Calculated properties

TlIF4 in C2/m, No. 12 | DFT-HSE06 (remark: without LO-TO splitting) | ω_max(Γ) 514 1/cm
Rb2BiH in Pnma, No. 62 | DFT-r2SCAN | volume 44.3 Å³ per atom
SrZn2Sb2 in P-3m1, No. 164 | r2SCAN+rVV10 | mass density 5.73 g cm⁻³ | formation energy with respect to competing phases -34 meV per atom | cohesive energy of the solid 2.77 eV/atom | D(E_F) 0.01 per eV per atom
HfGe2Te5 in Cmcm, No. 63 | r2SCAN+rVV10 | formation energy per atom -0.38 eV/atom
Cu2TeI in P4mm | r2SCAN+rVV10, for the best-conducting or the mean polarisation | energy ħω_pl of the lowest plasma resonance (highest-conductivity or mean polarisation) 2.04 eV
K4HgAs2 in R-3m, No. 166 | DFT-r2SCAN | ion-clamped dielectric constant 4.73
Bi2CdS4 in C2/m, No. 12 | r2SCAN+D4 | DOS effective mass of electrons m_de 0.57 m_e | smallest vertical gap to the next band up among states near the conduction band edge 0.12 eV | minimum directional electron effective mass 0.19 m_e | maximum directional electron effective mass 0.92 m_e | interband spacing to the next-higher band at the electron band edge 0.33 eV | density of states effective mass of holes m_dh 2.68 m_e
LiCoPO4 in Pnma, No. 62 | r2SCAN+U | formation energy per atom -2.28 eV/atom
Ni2SbTe2 in P6_3/mmc, No. 194 | DFT-r2SCAN | width of the photon-energy range with indefinite permittivity 0.00 eV | C* 0.00 | perceptual lightness L* 80 | a* 0.00 | colour coordinate b* 0.00 | minimum ħω_p over polarizations 2.01 eV
K2PtHg in Fm-3m, No. 225 | DFT (LDA) | magnetic moment 0.00 μ_B/atom
YB2C2 in P4/mbm, No. 127 | DFT-r2SCAN | formation energy per atom -0.54 eV/atom
Re3BeAlSi4 in I4mm | DFT-r2SCAN | mass density 10.28 g cm⁻³ | cohesive energy of the solid 5.85 eV/atom | D(E_F) 0.02 per eV per atom
rock-salt KF | r2SCAN+rVV10 | mass density 2.62 g cm⁻³ | formation energy with respect to competing phases -562 meV per atom | cohesive energy of the solid 3.87 eV/atom [measured: density = 2.48 g/cm³ (NaCl type, 293 K), cohesive energy = 174 kcal/mol (total bonding energy per mole of formula units)]
CoPtO2 in R-3m, No. 166 | DFT-r2SCAN | ρ(300 K) for 8 nm × 8 nm wire from r2SCAN 8.1 μΩ·cm
LiScCdP2 in P3m1, No. 156 | DFT-r2SCAN | ion-clamped dielectric constant 13.06
ordered KBr0.5Cl2.5 in P-1, No. 2 | r2SCAN+rVV10 | formation energy per atom -1.24 eV/atom
Li2BC in R-3m, No. 166 | r2SCAN+rVV10 | transparency bandwidth above the lowest plasmon energy 0.00 eV | width of the photon-energy range with indefinite permittivity 0.72 eV | C* 48 | perceptual lightness L* 60 | a* 43 | colour coordinate b* 21
RbMnS2 in C2/c, No. 15 | r2SCAN+rVV10 | formation energy per atom -1.15 eV/atom
NaUVO6 in Cmcm, No. 63 | r2SCAN+rVV10 | mass density 4.64 g cm⁻³ | formation energy with respect to competing phases 18 meV per atom | cohesive energy of the solid 6.09 eV/atom
Tc4Pt5B in R3m, No. 160 | time-dependent LDA | main peak position of the TDDFT energy-loss function 30.8 eV
NaMgP in P4/nmm, No. 129 | r2SCAN+rVV10 | mass density 2.06 g cm⁻³ | formation energy with respect to competing phases -102 meV per atom | cohesive energy of the solid 2.92 eV/atom
Na2ZrTeO6 in P2_1/c, No. 14 | G₀W₀@r2SCAN (with r2SCAN's spin-orbit coupling added) | calculated lowest direct G₀W₀ quasiparticle gap including SOC 5.43 eV | calculated energy difference between the lowest direct and fundamental quasiparticle gaps (G₀W₀ including spin–orbit coupling) 0.00 eV
Ca2ZnSn3 in P63/mmc | DFT-r2SCAN | LSPR quality factor −ε′/ε″ (λ = 250 nm) 0.40 | reflectance at 250 nm 47 % | visible light transmission (VLT) at 10 nm film thickness 13 %
Sc3Ti2N5 in I4/mmm | DFT-r2SCAN | volume 10.5 Å³ per atom
CuGePSe in R3m | phonons alone in r2SCAN, at 300 K | mean free path of conduction electrons at 300 K with the r2SCAN meta-GGA 14.1 nm
KPt2S3 in R-3m | DFT-r2SCAN | volume 23.2 Å³ per atom [measured: volume = 22.63 Å³/atom (diffraction)]
LiSi2P3 in Cc, No. 9 | DFT-r2SCAN | mean effective mass m* of the heavier charge carrier 0.72 m_e
LiAl3CO3 in Cmc2_1, No. 36 | DFT-r2SCAN | electron band mass 0.40 m_e
MgCuAs in P4/nmm, No. 129 | DFT-r2SCAN | mass density 5.50 g cm⁻³ | formation energy with respect to competing phases 22 meV per atom | cohesive energy of the solid 3.25 eV/atom
SrTiO3 in R3m, No. 160 | DFT-r2SCAN | ion-clamped dielectric constant 5.49 | lowest optical phonon frequency ω_opt(Γ) 83 1/cm | top of the phonon spectrum at Γ with the LO–TO correction applied 777 1/cm [measured: SrTiO3 (Pm-3m): electronic permittivity = 6.2 (square of refractive index)]
ordered SnSe0.5S0.5 in Pmn2_1, No. 31 | r2SCAN with spin-orbit coupling | E_g (r2SCAN+SOC) 0.64 eV
BaB2C4 in Ama2 | DFT-r2SCAN | calculated bandgap 0.00 eV